Computed values

[HSE06+D3(BJ)] Nb₂Te₉ (space group C2/c, no. 15), keeping the V₂Te₉ lattice: computed band gap = 0.58 eV
[r²SCAN] Ni₃Ru₃GeSi₅ (space group P4mm, no. 99): formation energy = -0.39 eV/atom
[AM05] RbLi3S2 (space group C2/m): volume = 20.9 Å³/atom
[GGA-PBEsol] In₂PdBr₄Cl₂ (space group I4/mmm, no. 139), -0.5% [001] uniaxial strain: energy relative to the unstrained cell = 0.039 meV/atom, uniaxial stress, positive in tension = -0.059 GPa
[rVV10] Ni3In (space group Pm-3m), +1.8% shear strain between [110] and [001]: computed band gap = 0.00 eV; vs measured: unstrained Ni3In (P63/mmc): band gap 0 eV (a metal, no gap)
[PET-MAD-S 1.6+D3(BJ) (machine-learned potential)] ZrMo₂O₈ (zirconium molybdate) (space group C2/m, no. 12), -1.6% [001] uniaxial strain: volume = 14.4 Å³/atom; vs measured: unstrained ZrMo2O8 (C2/c): volume 13.00 Å³/atom (diffraction)
[HSE] In₅AuSc (space group P4/mmm, no. 123), -3% [001] uniaxial strain: density of states within about 0.2 eV of the Fermi level = 0.344 states/eV per atom
[EAM (force field)] Co₅Fe (space group Cmmm, no. 65): volume = 11.2 Å³/atom
[PET-OMat-S (machine-learned potential)] Ga₂Cu₃Ti₅ (space group P3m1, no. 156): volume = 15.5 Å³/atom
[GGA-PBEsol] V₂ZnO₄ (space group R3m, no. 160), FM state: net magnetic moment = 0.57 μB/atom
[r²SCAN] Al₆Ga₂N₄Sb₃As (space group Cm, no. 8), +1.5% [010] uniaxial strain: density of states within about 0.4 eV of the Fermi level = 0.186 states/eV per atom, energy relative to the unstrained cell = 0.879 meV/atom, uniaxial stress, positive in tension = 1.287 GPa
[AK13] Na₂CsAsSe₄ (space group I-42m, no. 121): mean electron effective mass = 1.44 m_e
[r²SCAN] La5P4S (space group Immm): volume = 27.5 Å³/atom
[GGA-PBEsol] Bi₂Ba₅O₂ (space group P4/mmm, no. 123): shear modulus (Hill average) = 15.62 GPa, Young's modulus (Hill average) = 41.44 GPa, elastic constant C11 = 55.72 GPa, elastic constant C12 = 45.39 GPa, elastic constant C13 = 22.09 GPa, elastic constant C33 = 68.08 GPa
[GGA-PBEsol] Ni₁₃Pd₃ (space group P-6m2, no. 187): lattice constant a = 5.035 Å, lattice constant c = 8.205 Å, density = 9.978 g/cm³, mean distance to the nearest neighbour = 2.465 Å, shortest distance from Pd to its first shell of neighbours = 2.518 Å, longest distance from Pd to its first shell of neighbours = 2.564 Å
[SevenNet-l3i5 (machine-learned potential)] Zn3S2Se (space group P63mc), at 6 GPa: volume = 19.8 Å³/atom
[r²SCAN] AuMn₃N (space group P-4m2, no. 115): reflectance at 589 nm = 46.54 %, refractive index at 589 nm = 2.628, refractive index at 193 nm = 1.685, extinction coefficient at 193 nm = 1.849
[rMS-RPBEl] NiLaAs (space group P6₃/mmc, no. 194): density of states within about 0.2 eV of the Fermi level = 0.430 states/eV per atom
[r²SCAN] CaTeO₃ (calcium tellurite) (space group P2₁/c, no. 14): mean distance from the Ca site to its 7 nearest neighbours = 2.491 Å
[r²SCAN] Cu₃Mn (space group Pm-3m, no. 221) (remark: not the ground state): net magnetic moment = 1.06 μB/atom
[GGA-PBEsol] Al₃Zn₃Zr₂ (space group Pmmm, no. 47): volume = 16.3 Å³/atom
[TM] FeCSi (space group C2/m), spins ferromagnetic (remark: doubtful: it includes the strain energy of another functional's geometry): formation energy = 0.15 eV/atom
[GGA-PBEsol] GaNiCo₂ (space group P4/mmm, no. 123), keeping the Pt₂NiGa lattice: computed band gap = 0.00 eV
[SCAN] C₅H₁₂Se₄ (space group I-4, no. 82) (remark: doubtful: it includes the strain energy of another functional's geometry): formation energy = -0.05 eV/atom
[BLYP] Cu₇Co (space group P-6m2, no. 187): density of states within about 0.2 eV of the Fermi level = 0.694 states/eV per atom, spin polarisation near the Fermi level = -54.95 %, largest spin moment on one atom = 1.154 μB
[GGA-PBEsol] Rh2NiCu5 (space group C2/m): density of states within about 0.2 eV of the Fermi level = 0.891 states/eV per atom, spin polarisation near the Fermi level = -11.68 %, largest spin moment on one atom = 0.210 μB
[PET-OMAD-S (machine-learned potential)] GaHg₂CuSe₄ (space group Cm, no. 8): bulk modulus = 52 GPa
[WC] Mg₂Ti₅ (space group C2/m, no. 12): density of states within about 0.2 eV of the Fermi level = 1.346 states/eV per atom
[LDA] B₅AlN₄P₂ (space group R3, no. 146): mean electron effective mass = 0.77 m_e
[HSE] In₇P₄As₃ (space group R3m, no. 160): computed smallest direct gap = 0.768 eV
[LDA] NbCuS₃ (space group P2₁/m, no. 11) (remark: doubtful: it includes the strain energy of another functional's geometry): formation energy = -0.82 eV/atom
[r²SCAN] BaCaNi2Si2 (space group P4mm): density of states within about 0.2 eV of the Fermi level = 0.626 states/eV per atom